Benchmark for (C12H14N2)Cl2 (P-1)

Volume: experiment: 9.93 Å³/atom (diffraction); 10.07 Å³/atom (293 K, diffraction); 9.91 Å³/atom (120 K, diffraction); 10.29 Å³/atom (173 K, diffraction) | calculated: r²SCAN+rVV10 9.72 Å³/atom